1. TiTa₈(100) (space group No. 139), 9.8 Å film: r2SCAN mean nearest-neighbour (NN) spacing 2.771 angstrom, film thickness measured between the outermost atomic centers 7.855 angstrom, smallest interatomic separation 2.725 angstrom
2. Hf3ZrC2N2 (space group P4mm), neutral Hf vacancy (site 3 of 3), 32-atom cell, from the pure elements: PBEsol (remark: doubtful) E_f 4.6 eV
3. CrPt₂Pd (space group No. 123), Ni_Cr center, 1 in 8: SevenNet-0 (machine-learned potential) substitution energy 0.5 eV
4. LaAg₄Zn (space group No. 216), Zr_La center, 1 in 4: PBEsol substitution energy 1.5 eV
5. YScAlIn₃Te₆ (space group No. 5): PBEsol cell volume per atom 30 Å³/atom
6. ScAlN₂ (space group No. 10), Vac_N⁰ center (site 2 of 4), 48-atom cell, from the pure elements: PET-OMAD-S (machine-learned potential) E_f 3.9 eV
7. Mg2La3In (space group P4/mmm): r2SCAN cell length a 3.969 angstrom, lattice constant c 11.97 angstrom, ρ 5.108 g/cm³, mean nearest-neighbour (NN) spacing 3.423 angstrom, smallest interatomic separation 3.421 angstrom
8. In₅AlP₄As₂ (space group No. 6), Al_P⁰ center (site 4 of 4), 24-atom cell, from the pure elements: r2SCAN (remark: doubtful) E_f 3.1 eV
9. Sb₂Se₂Te (space group No. 160), Ga_Sb center (next to 6 Se), 1 in 14: rVV10 substitution energy 0.0 eV
10. PtTe2 (space group P-3m1): r2SCAN average DOS within approximately ±0.4 eV of the Fermi level 0.357 states/eV per atom
11. CuV₂F₁₂ (space group No. 2): HSE06+D3(BJ) magnetic moment per atom 0.1 Bohr magnetons per atom
12. SrSiAs₂O₈(100) (space group No. 12), 3.9 Å film: HSEsol theoretical electronic band gap 1.1 eV
13. Cd3STe2 (space group P1), Cl substituting for Te (site 2 of 4), 1 in 8: PBEsol substitution energy -0.2 eV
14. La2Pt4Al3Sn (space group P-4m2), neutral Pt vacancy (site 1 of 3), 30-atom cell, from the pure elements: HSE06 (remark: doubtful: it includes the strain energy of another functional's geometry) E_f 2.2 eV
15. YSi2 (space group P6/mmm): PBEsol cell length a 4.073 angstrom, lattice constant c 3.887 angstrom [lab value: a = 3.85, c = 4.14 Å (diffraction)]
16. CoPt4Ni (space group P4/mmm): PET-OMat-S (machine-learned potential) (remark: without LO-TO splitting) maximum zone-center phonon frequency (no LO-TO splitting) 240 cm⁻¹
17. wolframite-type ScTaO4 (space group P2/c), Zn substituting for Sc, 1 in 4: LDA total spin moment per cell 0.996 μB, maximum local spin moment 0.105 μB
18. HfZrCoSi₂ (space group No. 12): LDA average DOS within approximately ±0.4 eV of the Fermi level 0.623 states/eV per atom
19. Ru5Ni6Co (space group Immm): r2SCAN cell volume per atom 12 Å³/atom
20. LaPd₇ (space group No. 225), Ce_La center, 1 in 4: LDA (remark: doubtful: it includes the strain energy of another functional's geometry) substitution energy -0.7 eV
21. Ga₄Al₂P₃Sb₃ (space group No. 6), Vac_P⁰ center (site 1 of 3), 24-atom cell, from the pure elements: r2SCAN E_f 3.4 eV
22. Li₂CrF₆ (space group No. 136), Vac_F⁰ center (site 1 of 2), 36-atom cell: HSE06 theoretical energy gap between occupied and unoccupied states 0.473 eV, total spin moment per cell 9 μB, maximum local spin moment 2.802 μB
23. CrAsTe(100) (space group No. 29), 6.3 Å film: HSE06 ionization potential 5.5 eV
24. Mg₃ZrCu₄ (space group No. 166): EAM (force field) lowest zone-centre optic mode frequency (negative when imaginary) 91.74 cm⁻¹
25. PdAl₂ (space group No. 225), W_Pd center, 1 in 16: TM (remark: doubtful) average DOS within approximately ±0.4 eV of the Fermi level 0.383 states/eV per atom
26. cotunnite PbCl2 (space group Pnma), (001) surface, 5.0 Å film: evGW0@PBEsol theoretical lowest direct bandgap 5.144 eV [lab value: bulk PbCl2 (orthorhombic, Pnma): band gap = 4.88 eV (298 K)]
27. Y2Rh3Si (space group P63/mmc), neutral Rh-on-Y antisite, 36-atom cell, from the pure elements: PBEsol E_f 1.8 eV
28. SnGe₆Si (space group No. 146), Vac_Sn⁰ center, 32-atom cell: r2SCAN average outward movement of the atoms coordinating the defect site -0.190 angstrom, largest host-atom relaxation distance 0.519 angstrom
29. Sc₅GeS₄, slab cut parallel to the (110) plane, about 12 Å thick ({210} on the underlying cubic axes): HSE06 average DOS within approximately ±0.2 eV of the Fermi level 0.384 states/eV per atom
30. Cd3HgS4 (space group Pm): PBEsol CBM effective mass 0.07 m_0
31. stannite Cu₂ZnSnS₄, Pt_Zn center, 1 in 4: PBEsol (remark: doubtful: the moment doesn't fit the electron count, so bands are partly filled on this k-mesh) theoretical energy gap between occupied and unoccupied states 0.000 eV
32. Hf2NiAg3 (space group P4mm), (110) surface, 9.7 Å film: r2SCAN average DOS within approximately ±0.2 eV of the Fermi level 0.526 states/eV per atom, near-EF spin polarization -0.15 %, maximum local spin moment 0.182 μB